We ran revPBE on hexagonal Pt1 Si1 in #186 and found that its average DOS within approximately ±0.2 eV of the Fermi level is 0.325 states/eV per atom and its avg. Fermi velocity vF is 9.312 10⁵ m/s. When Hf2NbMoN4 in P3m1 is calculated with LDA, the V/N is 11 A^3/atom. When TiGeSi2O8 in P3m1 (at 5 GPa) is calculated with LDA, the mh* (harmonic average over directions) is 1.786 m₀. In experiments on unstrained SrMn2As2 (trigonal CaAl2Si2-type, P-3m1), the ordered moment is 3.6 μB (for Mn, neutron diffraction). We ran PBEsol on SrMn2As2 in P-3m1 (-1% biaxial strain in the (0001) plane) (remark: not the ground state) and found that its average DOS within approximately ±0.2 eV of the Fermi level is 0.753 states/eV per atom, its spin polarisation near the Fermi level is -0.08 %, its highest spin magnetic moment among all atomic sites is 2.272 μ_B, its ΔE vs. the undeformed cell is 1.191 meV atom⁻¹ and its mean in-plane stress σ∥ (positive = tensile) is -1.087 GPa. We ran PBEsol on GaAsS2Se2 in P2/m (remark: doubtful: it includes the strain energy of another functional's geometry) and found that its heat of formation is -0.2 eV/atom. We ran PBEsol on FeCo2 in P-3m1 and found that its average DOS within approximately ±0.2 eV of the Fermi level is 1.097 states/eV per atom, its avg. Fermi velocity vF is 2.890 10⁵ m/s, its spin polarisation near the Fermi level is -47.04 % and its highest spin magnetic moment among all atomic sites is 2.261 μ_B. We ran PBE0 on In4TeSe2S in P3m1 (P3m1 order with 12% unlike pairs) (remark: doubtful: it includes the strain energy of another functional's geometry) and found that its relative energy vs. the P3m1 ordering with 25% heteroatomic pairs is 0.359 meV atom⁻¹. We ran PET-MAD-S 1.6 (machine-learned potential) on orthorhombic As2 In3 P1 in #44 and found that its Debye temperature ΘD from the average sound velocity is 243.2 K. In the lab, Ge1 O2 (rutile, P42/mnm) shows a band gap of 4.68 eV (10 K, optical absorption). We ran HSE06@PBE on hexagonal Ge1 O2 in #194 and found that its calculated smallest valence-to-conduction band gap at the same k-point is 4.858 eV. We ran HSEsol on trigonal Ge1 Si1 Sn1 in #156 (remark: doubtful: the step to a band edge, which was taken from another method's bands, may not hold here) and found that its calculated electronic band gap is 0.0 eV. We ran optB88-vdW on monoclinic S1 Se1 Zr1 in #12 and found that its lowest optical-branch frequency at the BZ center (negative for an imaginary mode) is 59.72 cm-1. When orthorhombic ordered Ge₀.₅Si₀.₅O₂ in #44 is calculated with r2SCAN, the maximum first-shell bond length around oxygen is 1.730 Å. When monoclinic Al1 As1 Ga3 P3 in #8 (+1% (001) biaxial strain) is calculated with PBE, the maximum first-shell bond length around phosphorus is 2.415 Å and the ε⊥ (normal to the (001) plane) is -0.685 %. When alpha-CsPbI₃ in #221 is calculated with PBE0, the calculated smallest valence-to-conduction band gap at the same k-point is 2.690 eV. We ran r2SCAN on Fe2CoPd2Ni3 in Pmm2 and found that its calculated electronic band gap is 0.0 eV. When ZnS (P63mc) is measured, the shear modulus is 33.3 GPa (single crystal), the Young's modulus is 87.3 GPa (single crystal), the C11 is 122 GPa (single crystal, ultrasonic), the C12 is 66.3 GPa, the C13 is 45 GPa (wurtzite (2H), single crystal, 298 K) and the C33 is 140 GPa (single crystal, ultrasonic). When 2H-ZnS is calculated with PET-MAD-S 1.6 (machine-learned potential), the G_VRH is 33.11 GPa, the Young's modulus (Voigt–Reuss–Hill average) is 86.66 GPa, the elastic tensor component C11 is 122.1 GPa, the elastic tensor component C12 is 56.36 GPa, the elastic tensor component C13 is 45.05 GPa and the elastic tensor component C33 is 142.5 GPa. We ran PBEsol on Al2AsP in R3m and found that its calculated electronic band gap is 1.3 eV. Experiment gives BN (hexagonal (h-BN), P63/mmc) a smallest direct gap of 6.45 eV (film, doped, 300 K, photocurrent excitation spectroscopy). We ran PBE on w-BN and found that its calculated smallest valence-to-conduction band gap at the same k-point is 8.308 eV. In experiments on Au1 Ge1 Sc1 (P63mc), the volume is 18.34 Å³/atom (diffraction). We ran r2SCAN on hexagonal Au1 Ge1 Sc1 in #186 and found that its V/N is 19 A^3/atom. When an atomically thin sheet of Bi1 Nb1 O6 Sn2 (+0.8% in-plane biaxial strain) is calculated with r2SCAN, the ionisation energy is 5.8 eV. Experimentally, Bi1 O4 Sb1 (C2/c) has a volume of 12.86 Å³/atom (293 K, diffraction). We ran PBE on tetragonal Bi1 O4 Sb1 in #88 and found that its V/N is 14 A^3/atom. We ran PET-OMat-S (machine-learned potential) on trigonal ordered In₀.₅Sc₀.₅N in #156 and found that its lowest optical-branch frequency at the BZ center (negative for an imaginary mode) is 77.35 cm-1. We ran optB88-vdW on tetragonal Hf1 Nb1 O6 Pb2 in #123 (-1.5% (001) biaxial strain) and found that its calculated electronic band gap is 0.0 eV. When R-MnO₂ is calculated with PBE+D3(BJ) (remark: not the ground state), the total magnetic moment per atom is 1.0 μB per atom. We ran GFN1-xTB (tight binding) on GeSi3C3Sn in R3m (-0.5% uniaxial strain along [1-100]) and found that its average DOS within approximately ±0.2 eV of the Fermi level is 0.114 states/eV per atom. We ran SCAN on tetragonal Pb1 S6 Sn1 Ti2 in #123 (remark: doubtful) and found that its average DOS within approximately ±0.2 eV of the Fermi level is 0.197 states/eV per atom. We ran PBE on an atomically thin sheet of S4 Se4 Sn3 W1 (remark: doubtful: it includes the strain energy of another functional's geometry) and found that its heat of formation is -0.2 eV/atom. We ran PET-OMAD-S (machine-learned potential) on monoclinic Ga1 N6 Sc5 in #12 and found that its V/N is 11 A^3/atom. We ran PBEsol on an atomically thin sheet of Nb1 Se2 (-2.4% in-plane biaxial strain) and found that its work function Φ is 5.5 eV. When trigonal As2 Co1 Ni1 in #164 is calculated with PBE, the lattice constant a is 3.608 Å, the cell parameter along the c axis is 5.015 Å, the density ρ is 7.856 g cm⁻³, the mean NN distance is 2.419 Å, the minimum first-shell coordination distance d_min of Ni is 2.457 Å and the maximum first-shell bond length around nickel is 2.508 Å. When Al5P2As2Sb in Imm2 is calculated with GFN1-xTB (tight binding) (remark: without LO-TO splitting), the maximum zone-center phonon frequency (no LO-TO splitting) is 418 cm-1. We ran PBE on FeLa2BiO6 in R-3 (-0.8% uniaxial strain along [1-100]) and found that its total magnetic moment per atom is 0.5 μB per atom.